Simulation summary

Within DFT-LDA, a sheet of GeSb2Te4 is found to have a hole mass (harmonic mean over directions) of 0.229 m_e.
indium monosulfide (space group Pnnm, no. 58) (+1.5% axial strain in the [100] direction) was studied in HSE06 hybrid DFT, where its computed smallest direct gap equals 2.691 eV, its hole mass (harmonic mean over directions) equals 0.728 m_e, its energy relative to the unstrained cell equals 0.058 meV/atom and its uniaxial stress, positive in tension equals 0.164 GPa. Experiment gives unstrained InS (orthorhombic, Pnnm) a smallest direct gap of 2.58 eV (single crystal, 10 K, optical absorption).
D019 Co<sub>3</sub>Mo (+0.5% (0001) biaxial strain) was studied in PET-OMat-S (machine-learned potential), where its energy relative to the unstrained cell equals 0.818 meV/atom and its mean in-plane stress, positive in tension equals 2.270 GPa.
Within DFT-LDA, a two-dimensional crystal of S<sub>2</sub>Se<sub>2</sub>SnZr is found to have a computed band gap of 0.0 eV.
the cerium copper hafnium nitride CeCuHf<sub>2</sub>N<sub>4</sub> (space group Cmcm, no. 63) (+1.6% (001) biaxial strain) was studied in r2SCAN meta-GGA, where its density of states within about 0.4 eV of the Fermi level equals 0.340 states/eV per atom, its spin polarisation near the Fermi level equals 75.86 %, its largest spin moment on one atom equals 0.659 μB, its energy relative to the unstrained cell equals 9.184 meV/atom and its mean in-plane stress, positive in tension equals 7.304 GPa.
Within DFT (PBEsol), BeZnTe2 (space group P-4m2) (-1.5% biaxial strain in the (001) plane) is found to have an energy relative to the unstrained cell of 3.169 meV/atom and a mean in-plane stress, positive in tension of -1.335 GPa.
C<sub>4</sub>GeSi<sub>5</sub> (space group Imm2, no. 44) (-2% axial strain in the [100] direction) was studied in DFT (PBEsol), where its volume equals 12 Å³/atom.
the vanadium aluminum boride V<sub>4</sub>AlB<sub>5</sub> (space group Amm2, no. 38) (at 1.5 GPa) was studied in r2SCAN meta-GGA, where its volume equals 9 Å³/atom.
Within DFT (PBEsol), thallium monotelluride (space group I4/mcm, no. 140) (fixed TlSe cell) (remark: without LO-TO splitting) is found to have a highest zone-center phonon frequency of 155 cm-1.
CaAu<sub>2</sub>Sn<sub>7</sub> intermetallic (space group I4/mmm, no. 139) (+1.5% axial strain in the [001] direction) was studied in HSE06 hybrid DFT, where its computed band gap equals 0.0 eV.
Within r²SCAN+rVV10, W2ReS4Se2 (space group Cm) is found to have a computed band gap of 0.0 eV.
Within PET-OMAD-S (machine-learned potential), Ti6Sc2N (space group P-3m1) is found to have a volume of 17 Å³/atom.
BiP<sub>4</sub>Sb<sub>3</sub>Te<sub>4</sub> (space group P1, no. 1) was studied in DFT-LDA, where its volume equals 28 Å³/atom.
Rb2ZrI3Br3 (space group R-3m) (at 3 GPa) was studied in HSE06 hybrid DFT, where its volume equals 34 Å³/atom.
Au2In2Bi (space group P-3m1) (on the lattice of Au2In2Sb) was studied in r2SCAN meta-GGA, where its mean distance to the nearest neighbour equals 2.796 Å and its mean distance from the Bi site to its 6 nearest neighbours equals 3.030 Å.
Within MACE-MPA-0 (machine-learned potential), ε-tantalum nitride (space group P-62m, no. 189) (+3% axial strain in the [1-100] direction) is found to have a volume of 11 Å³/atom. In the lab, unstrained TaN (P-62m) shows a volume of 11.34 Å³/atom (diffraction).